Calculated properties

BaSrAgBi [No. 216], +3% (111) biaxial strain | HSE06 | volume 36.7 A^3/atom
Ga₉NAs₈ [No. 157], +0.8% (10-10) biaxial strain | r2SCAN+rVV10 | volume 21.2 A^3/atom
WRu₃Al₂ [No. 123], +2% (100) biaxial strain | PBEsol | volume 14.0 A^3/atom
CSi₃ [No. 160] | HSE06 | volume 14.6 A^3/atom
ordered In₀.₄Ga₀.₆As [No. 119] | PBEsol+D3 | volume 24.9 A^3/atom
TiIrGe [No. 194] | r2SCAN | volume 14.8 A^3/atom
1T-silicon ditelluride | HSE06+D3(BJ) | volume 25.4 A^3/atom
Li2RhSb [F-43m] | PBEsol | volume 14.8 A^3/atom
ScGaN2 [P2/m] | PET-OMat-S (machine-learned potential) | volume 10.7 A^3/atom
AuCu₄In [No. 216] | PBEsol | volume 13.8 A^3/atom
KAuTe₂ [No. 127] | HSE06 | volume 34.8 A^3/atom
ordered AlP₀.₂As₀.₂Sb₀.₆ [No. 160] | HSE06 | volume 26.1 A^3/atom
Ir₅Ni [No. 123], -2% (110) biaxial strain | r2SCAN | volume 13.3 A^3/atom
ordered In₀.₂₅Ga₀.₇₅P [No. 156], -3.6% (10-10) biaxial strain | r2SCAN0 | volume 20.3 A^3/atom
Sr3N2 [R-3c] | optB88-vdW | volume 23.0 A^3/atom
Ti₃S₃Se₂Te [No. 8] | rVV10 | volume 22.1 A^3/atom
Ba2SbZnN [P4/mmm] | r2SCAN | volume 29.0 A^3/atom
fluorite-type magnesium difluoride | optB88-vdW | volume 10.3 A^3/atom [experiment: MgF2 (P42/mnm): volume = 10.88 Å³/atom (diffraction)]
LuBiO₂S [No. 156] | PET-OMAD-S (machine-learned potential) | volume 16.6 A^3/atom
Ge₂SiC [No. 115], pressure: 6 GPa | TPSS | volume 16.0 A^3/atom
MgSnP₂O₈ [No. 12], -1% (100) biaxial strain | PBEsol | volume 11.3 A^3/atom
Cd₃In₂GaAs₃S₃ [No. 8] | r2SCAN | volume 25.9 A^3/atom
SrIrRhS₆ [No. 149] | MACE-MPA-0 (machine-learned potential) | volume 20.9 A^3/atom
Zr₂MoAu [No. 225], +1% (001) biaxial strain | EAM (force field) | volume 20.4 A^3/atom